tetragonal ZnRuNbHf in I4/mmm, No. 139 | HISS | mean atomic volume: 16 Å³/atom
AuCuGa2Te4 in I-42m | HSE06 hybrid DFT | formation energy: -0.4 eV atom⁻¹
AgAuAl2O4 in P-6m2 | r2SCAN meta-GGA | lowest zone-centre optic mode frequency (negative when imaginary): 58.11 cm⁻¹ | average lattice thermal conductivity at room temperature: 36.34 W/mK | 300 K lattice thermal conductivity (LTC) transverse to the c axis: 41.64 W/mK | lattice thermal conductivity κL along c at room temperature: 25.76 W/mK | mean κ_lat of the monoisotopic crystal at room temperature: 36.60 W/mK
monoclinic Rb4HFBr2 in P2/m, No. 10 | HSE06 hybrid DFT (remark: doubtful) | harmonic mean of the directional hole effective masses: 3.127 m_e
monoclinic ZnPb2Se3 in Cc, No. 9, on the lattice of Cd2ZnSe3 | DD-PBE0 | calculated direct gap Eg,dir: 1.297 eV
rhombohedral Mg3Ba3AsN2H3 in R3, No. 146 | TM | conduction-band effective mass: 0.52 m_e
rhombohedral CdBaS2O8 in R-3, No. 148 | SCAN+rVV10 | mean atomic volume: 13 Å³/atom
CaInVF6 in P312 | BLYP | net magnetization: 0.2 μ_B/atom
Ba2OsBiO6 in R-3 | r2SCAN+SOC (remark: not the ground state) | net magnetization: 0.3 μ_B/atom
WAl in P4/nmm | r2SCAN+D3(BJ)-ATM | ρλ along the c-axis: 30.12 10⁻¹⁶ Ω m²
orthorhombic CuYSrSe3 in Cmcm, No. 63 | HLE16 | harmonic mean of the directional hole effective masses: 0.738 m_e
trigonal Ti3S2Se4 in P-3m1, No. 164 | HSE06+D3(BJ) | bulk elastic modulus: 48 GPa
orthorhombic MoNb in Imma, No. 74 | HSE06 hybrid DFT | density of states N(E) averaged over approximately EF ± 0.4 eV: 0.593 states/eV per atom
ErVO4 in I41/a | HSE06 hybrid DFT | calculated bandgap: 4.3 eV
TiHf2O6 in P-31m | TM | mean atomic volume: 12 Å³/atom
trigonal Sb3AlN3P in P3m1, No. 156 | SevenNet-0 (machine-learned potential) (remark: doubtful: it relaxed to a cell whose proportions differ from the given one's by over 8%) | formation energy: 0.4 eV atom⁻¹
tetragonal Mn4Mg4Si3Ge in I4mm, No. 107 | TM (remark: not the ground state; doubtful: the cell isn't fully relaxed) | density of states N(E) averaged over approximately EF ± 0.4 eV: 0.520 states/eV per atom | spin polarisation near the Fermi level: -16.67 % | maximum site-projected spin moment: 2.100 μB
LiO in P-62m, at 6 GPa | PET-OMat-S (machine-learned potential) | mean atomic volume: 8 Å³/atom; vs experiment: LiO (P63/mmc) at ambient pressure: volume = 8.47 Å³/atom (diffraction)
tetragonal Sn3ZnRu4La2 in P-4m2, No. 115 | PET-OMat-S (machine-learned potential) (remark: without LO-TO splitting) | highest phonon wavenumber at q = 0 (without LO–TO splitting): 227 cm⁻¹
tetragonal indium(III) arsenate in I-4, No. 82 | mBJ | calculated direct gap Eg,dir: 6.010 eV
hexagonal Sr3Ba3B2P2O6 in P-6m2, No. 187 | DFT-LDA | conduction-band effective mass: 0.92 m_e
monoclinic Sr9PN5 in Cm, No. 8 | PBE0 | mixing energy relative to Sr3N2 and Sr3P2 in the C2/m structure: 29.33 meV per atom
rhombohedral HfLi2I6 in R-3, No. 148 | HSE06+D3 | lowest zone-centre optic mode frequency (negative when imaginary): 46.61 cm⁻¹
monoclinic K2RbCsO4 in C2, No. 5 | DFT-LDA (remark: doubtful: it includes the strain energy of another functional's geometry) | mixing energy relative to CsKO2 and RbKO2 in the C2/c structure: 1.767 meV per atom